First-principles data

r2SCAN+D3(BJ) gives Mg2CuGaSe4 (I-4) an enthalpy of formation of -1.0 eV atom⁻¹. DFT (r2SCAN) gives GaHf$_{4}$O$_{8}$ (No. 216) (-0.5% biaxial strain in the (001) plane) an atomic volume of 15 Å³/atom. rVV10 gives C$_{12}$H$_{14}$N$_{4}$O$_{6}$Cd (No. 2) a Voigt–Reuss–Hill shear modulus of 7.17 GPa, an aggregate Young's modulus Y (VRH) of 18.79 GPa and a Poisson's ratio (Voigt–Reuss–Hill average) of 0.311. MACE-MPA-0 (machine-learned potential) predicts that Nb5Ni (Cmmm) (-1% uniaxial strain along [001]) has a strain-induced change in total energy of 0.814 meV/atom and a stress along the uniaxial loading direction (positive for tension) of -1.536 GPa. DFT (PBEsol) predicts that Nb$_{2}$HfBaO$_{8}$ (No. 164) has an atomic volume of 18 Å³/atom. DFT (r2SCAN) predicts that InGaAl6P8 (Cm) (remark: doubtful) has an electron effective mass of 0.42 m₀. hybrid DFT (HSE06) gives orthorhombic beryllium silicon nitride (-0.75% biaxial strain in the (001) plane) an electron effective mass of 0.45 m₀. PET-OMat-S (machine-learned potential) gives SnCu$_{6}$Ge (No. 123) a B$_{0}$ of 113 GPa. DFT (r2SCAN) gives SnBe$_{2}$GePAs$_{3}$ (No. 1) (at 1.5 GPa) an electron effective mass of 0.32 m₀. DFT (r2SCAN) gives Nb3HfO8 (Pmmm) (+1% uniaxial strain along [100]) an electronic density of states near the Fermi level (within about 0.4 eV) of 0.449 states/eV per atom, a strain-induced change in total energy of 0.981 meV/atom and a stress along the uniaxial loading direction (positive for tension) of 2.474 GPa. DFT (PBEsol) predicts that Li2YScTe4 (P2/m) has an enthalpy of formation of -1.2 eV atom⁻¹. r2SCAN+D3(BJ) gives C20H16Br2 (P-1) (at 1.5 GPa) an atomic volume of 9 Å³/atom. Experimentally, C20H16Br2 (P-1) at ambient pressure has a volume of 10.60 Å³/atom (133 K, diffraction). WC gives InCa$_{2}$ (No. 189) an enthalpy of formation of -0.4 eV atom⁻¹. MEAM (force field) gives FeMn$_{3}$Co$_{4}$ (No. 229) a softest optical mode frequency at q = 0 (negative if unstable) of -33.34 cm⁻¹. MACE-MPA-0+D3(BJ) (machine-learned potential) predicts that magnesium orthostannate (No. 12) has an enthalpy of formation of -2.5 eV atom⁻¹. DFT (PBEsol) predicts that Sn$_{3}$Pt$_{2}$ (No. 11) (+3% biaxial strain in the (010) plane) has an electronic density of states near the Fermi level (within about 0.2 eV) of 0.352 states/eV per atom, a strain-induced change in total energy of 13.60 meV/atom and an avg. in-plane stress (+ = tension) of 3.033 GPa. rev-vdW-DF2 predicts that As$_{2}$S$_{2}$Se (No. 160) has a B$_{0}$ of 43 GPa. DFT (r2SCAN) predicts that K2AuI3Br2 (P-1) has an enthalpy of formation of -1.1 eV atom⁻¹. r2SCAN+rVV10 predicts that rocksalt calcium oxide (+2.4% uniaxial strain along [110], other dimensions held) has a strain-induced change in total energy of 5.051 meV/atom and a stress along the uniaxial loading direction (positive for tension) of 5.158 GPa. MGGAC predicts that Nb2ZrSeTe5 (P3m1) (-2.4% biaxial strain in the (0001) plane) has an electronic density of states near the Fermi level (within about 0.2 eV) of 0.595 states/eV per atom. DFT (PBEsol) gives Cu$_{4}$Sr$_{2}$Ba (No. 71) a softest optical mode frequency at q = 0 (negative if unstable) of 59.83 cm⁻¹. N12-SX predicts that MnSn$_{2}$Te$_{4}$ (No. 12) (spins up-up-down) has a net magnetization of 0.2 μB per atom. DFT (PBEsol) gives SnCa$_{6}$SiO$_{2}$ (No. 123) a B$_{0}$ of 63 GPa. DFT (r2SCAN) gives CoCr$_{3}$Mn (No. 107) (remark: doubtful) an enthalpy of formation of 0.1 eV atom⁻¹. DFT (r2SCAN) gives BiScBa$_{2}$O$_{2}$Te$_{3}$ (No. 8) an atomic volume of 29 Å³/atom. r2SCAN+SOC gives ZnTa$_{3}$N (No. 63) (at 4 GPa) an electronic density of states near the Fermi level (within about 0.2 eV) of 0.317 states/eV per atom. DFT (r2SCAN) predicts that BeZnHgSe3 (Cm) has a calculated E$_{g}$ (direct) of 1.278 eV. hybrid DFT (HSE06) predicts that Au3VSSe3 (R3m) has a calculated E$_{g}$ (direct) of 1.580 eV, a Voigt–Reuss–Hill shear modulus of 15.92 GPa, an aggregate Young's modulus Y (VRH) of 41.25 GPa, a C11 of 52.70 GPa, a C12 of 21.57 GPa and a C13 of 24.92 GPa. EV93 gives Ir$_{6}$CrNb (No. 123) an electronic density of states near the Fermi level (within about 0.2 eV) of 0.663 states/eV per atom, a spin polarization ratio near the Fermi energy of 37.84 % and a maximum spin magnetic moment on a single atom of 2.028 μB. N12 gives Al$_{5}$Ni$_{2}$RuCo$_{2}$ (No. 99) (-3% uniaxial strain along [001]) an atomic volume of 12 Å³/atom. HISS predicts that Sc4AgNi2Cd (R-3m) (on the lattice of Sc4AgNi2Zn) has a calculated E$_{gap}$ of 0.0 eV. hybrid DFT (HSE06) gives Pt$_{2}$BaSi (No. 194) a calculated E$_{gap}$ of 0.0 eV.